First-principles data

C6H16Al2Cl4N2 (P-1), P = 0.5 GPa by rVV10 => volume 10.7 Å³ per atom
tetrataenite (NiFe) by SCAN+rVV10 => volume 10.9 Å³ per atom [lab value: volume = 11.49 Å³/atom (diffraction)]
zinc sulphide (P42/mnm) by DFT-PBEsol => volume 20.3 Å³ per atom [lab value: ZnS (P63mc): volume = 19.81 Å³/atom (diffraction)]
Mg3Cd2ZnTe6 (P-4m2) by DFT (LDA) => volume 32.1 Å³ per atom
ordered Zr0.5Ti1.5CoNiGe2 (Pm), P = 3 GPa by DFT-PBEsol => volume 13.6 Å³ per atom
Pt2Ag3 (I4/mmm) by SevenNet-0 (machine-learned potential) => volume 16.9 Å³ per atom
hydrogen iodide (Pnma) by rev-vdW-DF2 => volume 27.7 Å³ per atom [lab value: HI (C2/c): volume = 28.91 Å³/atom (diffraction)]
Hf5Pd2 (I4/mmm) by DFT-r2SCAN => volume 20.0 Å³ per atom
Ag2HgSiSe3Te (Cm) by DFT-PBEsol => volume 26.4 Å³ per atom
germania (Pbca) by vdW-DF3-opt1 => volume 9.9 Å³ per atom [lab value: GeO2 (P42/mnm): volume = 9.26 Å³/atom (diffraction)]
CdSnSeTe (P63mc) by r²SCAN+rVV10 => volume 33.2 Å³ per atom
shandite-type Rh3Pb2S2, under biaxial strain of +1.6% in the (0001) plane by DFT-PBEsol => volume 18.8 Å³ per atom
Ruddlesden-Popper Ba2SnO4 (I4/mmm), at 3 GPa by rigid-ion Morse (force field) => volume 15.9 Å³ per atom [lab value: Ba2SnO4 (I4/mmm) at ambient pressure: volume = 16.17 Å³/atom (diffraction)]
BaMg2LaFe (P4/mmm), +1% biaxial strain in the (001) plane by DFT-PBEsol => volume 27.8 Å³ per atom
Pb3In2O5Se (P4/mmm) by SevenNet-0 (machine-learned potential) => volume 18.2 Å³ per atom
Ba3Ga2O6 (I4/mmm), P = 20 GPa by DFT-r2SCAN => volume 13.5 Å³ per atom
Co4Al3Si (P4/mmm), P = 2.5 GPa by DFT (LDA) => volume 10.6 Å³ per atom
Mg3GeS2Se2 (Cmmm) by DFT-r2SCAN => volume 19.7 Å³ per atom
TiCu2Al (Pm-3m) by EAM (force field) => volume 14.5 Å³ per atom [lab value: TiCu2Al (Fm-3m): volume = 13.66 Å³/atom (diffraction)]
Ce4Pt3AuIn2 (Amm2) by DFT-HSE06 => volume 22.8 Å³ per atom
Ta6Co5Cu (Immm) by DFT-PBEsol => volume 14.2 Å³ per atom
BiO2 (C2/c), -3% biaxial strain in the (100) plane by DFT-r2SCAN => volume 13.7 Å³ per atom [lab value: unstrained BiO2 (C2/c): volume = 13.98 Å³/atom (diffraction)]
CrCo2PdN (P4/mmm), uniaxial strain ε = +0.8% along [001] by DFT-r2SCAN => volume 11.4 Å³ per atom
Pb6Si3C (I-4m2) by DFT-r2SCAN => volume 28.3 Å³ per atom